Calculated properties

Within LDA (VWN), beta-BiI (+3% uniaxial strain along [100]) is found to have a calculated energy band gap of 0.6 eV. Experiment gives BiI (C2/m) a band gap of 0.14 eV (ARPES on cleaved).
cubic CsRbSnI6 [F-43m, no. 216] was studied in DFT-PBE, where its longitudinal wave velocity of the polycrystalline aggregate equals 1.688 km s⁻¹, its transverse elastic wave velocity in the polycrystal equals 0.902 km s⁻¹ and its elastic-constant Debye temperature T_D equals 82.83 K.
Within DFT-PBE, wurtzite GaP [P63mc] is found to have a crystal density of 4.011 g/cm³, a mean nearest-neighbor separation of 2.381 angstrom, a unit-cell edge length a of 3.880 angstrom, a unit-cell parameter c of 6.394 angstrom and a d_min(Ga–any atom) of 2.381 angstrom. In the lab, GaP (P63mc) shows a = 3.842, c = 6.335 Å (nanostructure, synchrotron X-ray diffraction). In the lab, GaP (zinc blende, F-43m) shows a density of 4.138 g/cm³.
CrTaTe4 [P2/m] (spins ferromagnetic) was studied in hybrid DFT (HSE06), where its largest atomic spin magnetic moment equals 3.270 Bohr magnetons.
monoclinic Co3NiCu2 [Cm, no. 8] (+1% uniaxial strain along [010]) was studied in EAM (force field), where its cell volume per atom equals 11 Å³/atom.
Within GW (G0W0 from PBE), wurtzite ZnSe [P63mc] is found to have a calculated energy band gap of 2.7 eV. As measured, ZnSe (P63mc) has a band gap of 2.8 eV (wurtzite).
Within DFT-PBEsol, monoclinic SnGe2O6 [C2, no. 5] (+1% biaxial strain in the (010) plane) is found to have a cell volume per atom of 15 Å³/atom.
rhombohedral CdFeOS [R3m, no. 160] (-1.5% uniaxial strain along [0001], other dimensions held) was studied in optB88-vdW, where its net spin moment equals 0.9 Bohr magnetons per atom.
Ca2VFeO5 [Cc] was studied in PBE+U, where its largest atomic spin magnetic moment equals 4.150 Bohr magnetons.
Within rSCAN, orthorhombic Pb2AsF [Pmmn, no. 59] is found to have a calculated energy band gap of 0.0 eV.
trigonal CsBiMo2O8 [P-3m1, no. 164] was studied in DFT-PBEsol, where its wavenumber of the lowest-lying optical phonon at the Brillouin zone centre (negative if imaginary) equals 23.54 cm^-1.
Within DFT-PBE, L12 TaRh3 [Pm-3m] is found to have a wavenumber of the lowest-lying optical phonon at the Brillouin zone centre (negative if imaginary) of 121.3 cm^-1.
ε-HfH2 [I4/mmm, no. 139] was studied in DFT-PBEsol, where its ρλ figure of merit for basal-plane transport equals 19.52 10⁻¹⁶ Ω m² and its ρ_0λ along c equals 17.92 10⁻¹⁶ Ω m².
Within PBE+D3(BJ), trigonal ordered In0.5Ga0.5S0.375Se0.625 [P3m1, no. 156] is found to have a cell volume per atom of 26 Å³/atom.
orthorhombic ordered Sn0.25Ge0.25Si0.5O2 [Cmm2, no. 35] (-3% biaxial strain in the (001) plane) was studied in HSE06@PBE, where its calculated minimum direct energy gap equals 4.850 eV.
Within DFT (r2SCAN), Pb2STe [P4/mmm] is found to have a calculated minimum direct energy gap of 0.379 eV.